First-principles data

## LiSiB (P6_3mc)
DD-RSH-CAM results
computed band gap: 1.1 eV

## YAlSe3 (R3m)
DD-RSH-CAM with spin-orbit coupling results
computed band gap: 2.1 eV

## Cu3N (Pm-3m)
DFT-HSE06 results
computed band gap: 0.9 eV
lab value: band gap = 1.75 eV

## Cd2Ge2Sb3P (C2)
r2SCAN+rVV10 results
computed band gap: 0.1 eV

## Au3PSe2S2 (Pmn2_1)
DFT-HSE06 results
computed band gap: 1.5 eV

## ilmenite-type LiNbO3 (R-3)
DFT-r2SCAN results
computed band gap: 4.4 eV
lab value: LiNbO3 (trigonal, R3c): band gap = 4.2 eV (single crystal)

## Cs2GeTe4 (Pnma)
an optimally tuned hybrid with spin-orbit coupling results
computed band gap: 1.4 eV

## RbAlS3 (Cc)
G0W0 with spin-orbit coupling results
computed band gap: 4.8 eV

## PbSe2 (P6_3mc)
HSE06+D3 results
computed band gap: 0.0 eV

## Y3GaO6 (Cmc2_1)
an optimally tuned hybrid with spin-orbit coupling results
computed band gap: 6.3 eV
lab value: band gap = 5.49 eV (powder, UV-visible absorption)

## RbPrO2 (R-3m)
an optimally tuned hybrid results
remark: 4f levels left out
computed band gap: 5.6 eV

## chalcopyrite MgSiAs2
evGW0 results
computed band gap: 2.2 eV
lab value: band gap = 1.83 eV

## EuMnSbF (P4/nmm)
DFT-HSE06 results
computed band gap: 1.3 eV

## Mg2Ga2Te2S3 (P-3m1)
DD-RSH-CAM with spin-orbit coupling results
computed band gap: 2.1 eV

## high-temperature tetragonal NbO(PO4)
DFT-HSE06 results
computed band gap: 5.0 eV

## InAl2As3 (P3m1)
r2SCANh results
computed band gap: 1.9 eV